First-principles data

r²SCAN+rVV10 gives SrRhSb (space group #14) a volume of 26 Å³ per atom.

r²SCAN+U gives molybdenum sesquioxide (space group #167) a mean linear thermal expansion at 300 K in the full quasi-harmonic approximation by r2SCAN+U of 3.4 10⁻⁶/K and a share of the positive part of the expansion at 300 K that modes with a negative Grüneisen parameter cancel, by r2SCAN+U of 12 %.

AFQMC on cohesion (with the RPA's size correction) gives Mg2PN3 (space group Cmc21) a cohesive energy by AFQMC of 4.65 eV per atom and a share of the cohesive energy that comes from correlation of 43 %.

DFT-r2SCAN gives Y₃InN (space group #221) a bulk modulus of 92 GPa.

DFT-r2SCAN predicts that a (2̄11)-oriented Pd₂Ag₅Au₂ surface (space group #2) has a surface energy of 1.0 J/m².

HSE06 with independent particles, at long wavelengths predicts that CdSiAsP (space group I212121) (wavelength: 589) has a long-wave refractive index by independent particles on HSE06's bands of 3.03 and a long-wave birefringence by independent particles on HSE06's bands of 0.030.

DFT-r2SCAN gives KSmO₂ (space group #166) (remark: 4f levels left out) a calculated band gap of 4.2 eV.

diffusion Monte Carlo on cohesion (with LDA's fixed nodes, against r²SCAN) gives kurgantaite SrCaB₅O₉Cl·H₂O a correction by diffusion Monte Carlo to the cohesive energy of -0.03 eV per atom.

r²SCAN+rVV10 gives C₄O₂S₄ (space group #14) a density of 2.11 g/cm³, an energy above competing phases of 267 meV/atom and a cohesive energy of 5.02 eV/atom.

evGW0 from r²SCAN gives Zn2TeO5 (space group Cmcm) a least direct gap by evGW0 of 4.09 eV.

DFT-r2SCAN gives barium thiosilicate (space group #62) a density of 3.85 g/cm³, an energy above competing phases of 8 meV/atom and a cohesive energy of 4.83 eV/atom. When Ba2SiS4 (Pnma) is measured, the density is 3.93 g/cm³ (orthorhombic, X-ray density).

PET-OMat corrected by r²SCAN, by classical dynamics at 300 K gives HfVF6 (space group Fm-3m) a linear thermal expansion at 300 K in dynamics under a potential corrected by DFT of -4.5 10⁻⁶/K.

DFT-r2SCAN gives DyFeC₂ (space group #38) (remark: 4f moments left out) a magnetic moment of 0.0 μB per atom.

a learned potential, quasi-harmonic to first order, on a structure that the potential relaxed and DFT didn't predicts that Ba₄Hf₃O₁₀ (space group #139) has a thermal expansion along c at 300 K by a learned potential of 8.5 10⁻⁶/K.

DFT-r2SCAN predicts that YCr₂B₆ (space group #71) (non-spin-polarized) has a shear modulus of 187 GPa and a Young's modulus of 447 GPa.

DFT-r2SCAN gives Heusler Co₂MnSi (space group #225) a bulk modulus of 238 GPa.

r²SCAN+rVV10 gives magnesium orthovanadate (space group #64) a bulk modulus of 123 GPa.

r²SCAN+rVV10 gives Zn₅Te₄S (space group #156) a bulk modulus of 55 GPa.

diffusion Monte Carlo on cohesion (with LDA's fixed nodes, against r²SCAN) gives alpha-LiAlO2 (space group R-3m) a correction by diffusion Monte Carlo to the cohesive energy of 0.00 eV per atom.

DFT-r2SCAN predicts that Ba2Cu3O5 (space group Cmmm) has a volume of 15 Å³ per atom.

r²SCAN (on a learned potential's structures, which DFT didn't relax again where its forces were small, with any size correction from that potential's own relaxations) predicts that Y6MgSi2S14 (space group P3) (ion: Mg, by: vacancy, directions: 1) has a migration barrier for Mg by vacancies along the easiest path of 1.18 eV.

DFT-r2SCAN gives CoGa2Al6 (space group P-62m) a calculated band gap of 0.0 eV.

DFT-r2SCAN predicts that Y3CuSnSe7 (space group P63) has a magnetic moment of 0.0 μB per atom.

AFQMC on the volume (with the RPA's size correction) gives SiN₂ (space group #205) a bulk modulus by AFQMC of 356.4 GPa, a volume by AFQMC of 7.29 Å³ per atom and a correction by AFQMC to the volume of 0.0 %. Experimentally, SiN2 (Pa-3) has a bulk modulus of 354 GPa.